Simulation summary

At the learned potential, on a structure that it relaxed and DFT didn't level, the (0001) surface of ScTaC in P-3m1 shows an adsorption energy of F by a learned potential, on a structure that it relaxed and DFT didn't of -3.28 eV. According to r2SCAN+rVV10, Hg7Tl5 in C2/m has a volume of 26.6 Å³ per atom. At the hybrid DFT (HSE06) level, N₂NaTa in R3̄m shows a calculated band gap of 2.25 eV. According to r2SCAN+rVV10, Cl₄Rb₂Te in I4/mmm has an elongation of the equilibrium shape of 1, a flatness of the equilibrium shape of 1.24, a mean surface energy of the equilibrium shape of 0.15 J/m² and a formation energy of a 5 nm particle of -1.561 eV per atom. According to r2SCAN+rVV10, F₄OW in I4 has an energy of formation of -2.81 eV per atom. In experiments on F4OW (C2/m), the formation enthalpy is -1500 kJ/mol (alkaline hydrolysis calorimetry). At the DFT (r2SCAN) level, Ba₂Hf₆O₁₆Th in R3̄ shows a bulk modulus of 175 GPa. At the hybrid DFT (HSE06) level, Ca₄O₁₉Ta₆ in I23 shows a calculated least direct gap of 4.35 eV, a density of 6.46 g/cm³ and an energy above competing phases of 103 meV/atom. According to r2SCAN+rVV10, SeSnTh in P4/nmm (no spin) has a volume of 26.3 Å³ per atom.